formula; symmetry; case; functional; result; experimental value
trigonal PtSnTe3S; P3m1; -0.5% uniaxial strain along [11-20]; r2SCAN+D3(BJ); "lattice parameter a 4.005 Å; cell parameter along the c axis 11.38 Å; density ρ 7.686 g/cc; mean nearest-neighbour (NN) spacing 2.725 Å; minimum first-shell distance around S 2.699 Å; maximum first-shell bond length around sulfur 2.705 Å"; -
triclinic NbSnS2Se2; P-1; -; r2SCAN+D3(BJ); "lattice parameter a 3.616 Å; b-axis length 6.553 Å; cell parameter along the c axis 6.947 Å; density ρ 5.137 g/cc; mean nearest-neighbour (NN) spacing 2.533 Å; avg. distance from Nb to its 6 NNs 2.563 Å"; -
trigonal BaSi2; P-3m1; at 6 GPa; r2SCAN; "lattice parameter a 3.965 Å; cell parameter along the c axis 5.124 Å; density ρ 4.604 g/cc; mean nearest-neighbour (NN) spacing 2.649 Å; minimum first-shell distance around Ba 3.232 Å; maximum first-shell bond length around barium 3.232 Å"; "BaSi2 (P-3m1) at ambient pressure: a = 4.061, c = 5.293 Å (polycrystal, powder XRD); BaSi2 (high-pressure form, EuGe2 type, P-3m1): density 4.26 g/cm³"
tetragonal TiRh2Al3 intermetallic; P4/mmm; -0.75% biaxial strain in the (001) plane; r2SCAN; "lattice parameter a 2.924 Å; cell parameter along the c axis 9.913 Å; density ρ 6.556 g/cc; mean nearest-neighbour (NN) spacing 2.608 Å; minimum first-shell distance around Ti 2.820 Å; maximum first-shell bond length around titanium 2.924 Å"; -
monoclinic cesium rubidium palladium telluride Cs3RbPd2Te4; C2; at 1 GPa; r2SCAN; "lattice parameter a 9.177 Å; b-axis length 11.00 Å; cell parameter along the c axis 8.105 Å; density ρ 5.464 g/cc; mean nearest-neighbour (NN) spacing 3.097 Å; minimum first-shell distance around Pd 2.656 Å"; -
stibnite Sb2S3; Pnma; +1.5% biaxial strain in the (001) plane; r2SCAN+D3(BJ); "lattice parameter a 11.63 Å; b-axis length 3.895 Å; cell parameter along the c axis 11.06 Å; density ρ 4.503 g/cc; mean nearest-neighbour (NN) spacing 2.507 Å; minimum first-shell distance around Sb 2.463 Å"; "Sb2S3 (Pnma): a = 11.305, b = 3.836, c = 11.223 Å (225 K, diffraction, on the paper's own axes); unstrained Sb2S3 (Pnma): density 4.64 g/cm³ (288 to 298 K)"
rhombohedral PbBrI; R-3m; -2% biaxial strain in the (0001) plane; HSE06+D3; "lattice parameter a 4.449 Å; cell parameter along the c axis 41.81 Å; density ρ 5.757 g/cc; mean nearest-neighbour (NN) spacing 3.133 Å; minimum first-shell distance around I 3.217 Å; maximum first-shell bond length around iodine 3.217 Å"; -
Al2GeS; I-42d; -1.5% biaxial strain in the (110) plane; HSE06; "lattice parameter a 5.555 Å; cell parameter along the c axis 11.16 Å; density ρ 3.061 g/cc; mean nearest-neighbour (NN) spacing 2.399 Å; minimum first-shell distance around Ge 2.405 Å; maximum first-shell bond length around germanium 2.417 Å"; -
monoclinic BaAu2AgZn2 intermetallic; C2/m; -; r2SCAN; "lattice parameter a 7.844 Å; b-axis length 4.527 Å; cell parameter along the c axis 7.460 Å; density ρ 9.652 g/cc; mean nearest-neighbour (NN) spacing 2.806 Å; avg. distance from Ba to its 14 NNs 3.570 Å"; -
Ba2HFBr2; P-4m2; -; r2SCAN; "lattice parameter a 4.540 Å; cell parameter along the c axis 7.404 Å; density ρ 4.946 g/cc; mean nearest-neighbour (NN) spacing 2.919 Å"; -
HgInPSe; R3m; -; r2SCAN; "lattice parameter a 4.235 Å; cell parameter along the c axis 21.15 Å; density ρ 6.449 g/cc; mean nearest-neighbour (NN) spacing 2.536 Å"; -
rhombohedral strontium lead tin oxide SrPbSn2O6; R3; -1.6% uniaxial strain along [0001]; r2SCAN; "lattice parameter a 5.597 Å; cell parameter along the c axis 16.59 Å; density ρ 6.953 g/cc; mean nearest-neighbour (NN) spacing 2.136 Å; minimum first-shell distance around Pb 2.372 Å; maximum first-shell bond length around lead 2.372 Å"; -
hexagonal niobium carbide NbC; P-6m2; -; r2SCAN; "lattice parameter a 3.059 Å; cell parameter along the c axis 2.863 Å; density ρ 7.508 g/cc; mean nearest-neighbour (NN) spacing 2.274 Å"; NbC (Fm-3m): density 7.6 g/cm³ (given as specific gravity)
tetragonal yttrium scandium indium phosphide YSc2InP; P4/mmm; -; r2SCAN; "lattice parameter a 4.913 Å; cell parameter along the c axis 5.208 Å; density ρ 4.288 g/cc; mean nearest-neighbour (NN) spacing 2.689 Å; avg. distance from P to its 6 NNs 2.506 Å"; -
chalcopyrite CdGeP2; -; +0.5% biaxial strain in the (001) plane; HSE06; "lattice parameter a 5.791 Å; cell parameter along the c axis 10.78 Å; density ρ 4.539 g/cc; mean nearest-neighbour (NN) spacing 2.398 Å; minimum first-shell distance around Cd 2.573 Å; maximum first-shell bond length around cadmium 2.573 Å"; unstrained CdGeP2 (chalcopyrite, I-42d): a = 5.741, c = 10.775 Å (298 K), density 4.48 g/cm³
Si2CN4; Aea2; +1.2% uniaxial strain along [100]; HSE06; "lattice parameter a 5.551 Å; b-axis length 13.85 Å; cell parameter along the c axis 4.854 Å; density ρ 2.211 g/cc; mean nearest-neighbour (NN) spacing 1.488 Å; minimum first-shell distance around N 1.198 Å"; Si2CN4 (Aea2): a = 5.44, b = 13.58, c = 4.81 Å (powder, diffraction, on the paper's own axes)